{"formula": "FeNiB2", "sg": "Pmc21, orthorhombic", "xc": "r2SCAN", "remark": "doubtful", "density of states within about 0.2 eV of the Fermi level [states/eV per atom]": 0.208}
{"formula": "NbMoS4", "sg": "Cm, monoclinic", "case": "2D slab, 2 layers", "xc": "r2SCAN+D3(BJ)", "density of states within about 0.2 eV of the Fermi level [states/eV per atom]": 0.457}
{"formula": "PtZnGa2Al2", "sg": "R3m", "case": "(010) surface, 8.4 Å film", "xc": "PBEsol", "density of states within about 0.2 eV of the Fermi level [states/eV per atom]": 0.469}
{"formula": "CaPd2As2", "sg": "I4/mmm, tetragonal", "case": "(100) face, 8.6 Å film", "xc": "PBEsol", "remark": "doubtful", "density of states within about 0.2 eV of the Fermi level [states/eV per atom]": 0.440}
{"formula": "1T'-molybdenum ditelluride", "case": "2D slab, 1 layer", "xc": "PBE", "density of states within about 0.2 eV of the Fermi level [states/eV per atom]": 0.255}
{"formula": "WTe2", "sg": "Pmn21", "case": "sheet, 1 layer", "xc": "PBE", "density of states within about 0.2 eV of the Fermi level [states/eV per atom]": 0.172}
{"formula": "BaPtAs", "sg": "P213, cubic", "case": "(001) face, 10.2 Å film", "xc": "PBE", "density of states within about 0.2 eV of the Fermi level [states/eV per atom]": 0.448}
{"formula": "CsMn2P2", "sg": "I4/mmm, tetragonal", "xc": "PBEsol", "density of states within about 0.2 eV of the Fermi level [states/eV per atom]": 0.669, "spin polarisation near the Fermi level [%]": -65.20, "largest spin moment on one atom [μB]": 1.792, "expt.": "ordered moment = 2.94 μB (for Mn, 3.5 K, neutron powder diffraction)"}